{"formula": "tetragonal Ce₂Pd₂Pb(100) surface", "sg": "No. 127", "case": "slab thickness = 11.7 Å", "xc": "PBEsol", "E_vac − EF [eV]": 2.88}
{"formula": "tetragonal BaAuZn₂Ga", "sg": "No. 107", "case": "point defect Hf_Ba, 1/5 substitution", "xc": "PBEsol", "substitution energy E_sub [eV]": 1.56}
{"formula": "orthorhombic In₃Al₂P₂As₃(100) surface", "sg": "No. 44", "case": "slab thickness = 6.2 Å", "xc": "HISS", "theoretical direct gap Eg,dir [eV]": 1.542}
{"formula": "rhombohedral IGZO", "sg": "No. 160", "measured": "InGaZnO4 (R-3m): band gap = 3.27 eV (powder, optical gap)", "xc": "LDA", "theoretical width of the largest electronic gap close to EF [eV]": 1.217, "theoretical occupied-unoccupied gap [eV]": 1.217}
{"formula": "alpha-PbO2-type germania", "case": "point defect Na_Ge, 1/16 substitution", "measured": "undoped GeO2 (rutile, P42/mnm): optical gap = 5.35 eV (direct-allowed transition)", "xc": "RS-DDH", "remark": "doubtful", "theoretical width of the largest electronic gap close to EF [eV]": 2.190}
{"formula": "Cu2CdGeTe4", "sg": "I-42m", "case": "Bi substituting for Te, 1 in 16", "xc": "OFR2", "remark": "doubtful: it includes the strain energy of another functional's geometry", "substitution energy E_sub [eV]": 1.06}
{"formula": "TaFe2Al", "sg": "P4/mmm", "case": "neutral Al vacancy, 32-atom cell, from the pure elements", "xc": "OFR2", "remark": "doubtful: it includes the strain energy of another functional's geometry", "formation energy E_f [eV]": 4.70}
{"formula": "tetragonal Zn₅S₂SeTe₂", "sg": "No. 119", "xc": "Stillinger-Weber (force field)", "polycrystalline shear modulus in the Voigt-Reuss-Hill approximation [GPa]": 33.15, "aggregate Young's modulus Y (VRH) [GPa]": 88.12, "C11 [GPa]": 153.8, "C12 [GPa]": 56.78, "C13 [GPa]": 65.49, "C33 [GPa]": 102.5}
{"formula": "tetragonal Y₂NiZn₇", "sg": "No. 115", "case": "neutral point defect Ni_Zn (site 5 of 5), supercell size: 30 atoms", "xc": "r2SCAN+rVV10", "mean density of states in a window of roughly ±0.4 eV centred on EF [states/eV per atom]": 0.545}
{"formula": "tetragonal VSnO₄(110) surface", "sg": "No. 109", "case": "slab thickness = 13.9 Å", "xc": "r2SCAN+D3(BJ)-ATM", "surface energy γ [J m⁻²]": 1.21}
{"formula": "rhombohedral Sr₂P(101̄1) surface", "sg": "No. 166", "case": "slab thickness = 11.2 Å", "xc": "MS-B86bl", "mean density of states in a window of roughly ±0.2 eV centred on EF [states/eV per atom]": 0.444}
{"formula": "rhombohedral Pt₂Au₃(101̄1) surface", "sg": "No. 166", "case": "slab thickness = 9.8 Å", "xc": "HSE06", "E_vac − EF [eV]": 5.34}
{"formula": "LaGa3", "sg": "C2/m", "xc": "r2SCAN", "volume [Å^3/atom]": 21.5}
{"formula": "LaVO4", "sg": "I41/a", "xc": "r2SCAN", "unit cell dimension a [Å]": 5.199, "unit-cell edge length c [Å]": 11.95}
{"formula": "cubic Cs₂RbScF₆(110) surface", "sg": "No. 225", "case": "slab thickness = 6.6 Å", "xc": "HSE06", "surface energy γ [J m⁻²]": 0.24}
{"formula": "tetragonal TaPd₂Cu(110) surface", "sg": "No. 123", "case": "slab thickness = 10.0 Å", "xc": "sX-LDA", "theoretical energy gap [eV]": 0.00}